CsHSe (P21/m) / PBEsol+D4 / calculated smallest direct gap: 2.654 eV
WS2 (P-6m2), ε_biax = +0.75% in the (0001) plane / r²SCAN+D3(BJ) / calculated band gap: 1.16 eV; vs expt.: WS2 (P-6m2): optical gap = 1.98 eV (film, 1 layer, 300 K, photoluminescence)